| Formula | Symmetry | Theory | Result | expt. |
|---|---|---|---|---|
| BiGa32Al15O72 | P3 | HISS | computed band gap by HISS 4.43 eV | - |
| β-NaGaO2 | - | HISS | computed band gap by HISS 5.60 eV; computed excess of the least direct gap over the band gap by HISS 0.00 eV | - |
| Cu2ZnSiTe2S2 | Fmm2 | HISS | computed band gap by HISS 1.28 eV; computed excess of the least direct gap over the band gap by HISS 0.00 eV | - |
| α-NaSbS2 | - | HISS | computed band gap by HISS 1.77 eV; computed excess of the least direct gap over the band gap by HISS 0.00 eV | optical gap = 1.73 eV (at room temperature, by diffuse reflectance, on a powder) |
| Ag2GaAlO4 | P-3m1 | HISS | computed band gap by HISS 3.22 eV; computed excess of the least direct gap over the band gap by HISS 1.46 eV | - |
| KSbS2 | C2/c | HISS | computed band gap by HISS 2.52 eV; computed excess of the least direct gap over the band gap by HISS 0.03 eV | band gap = 1.67 eV (polycrystal, 300 K, database entry flagged as not calculated) |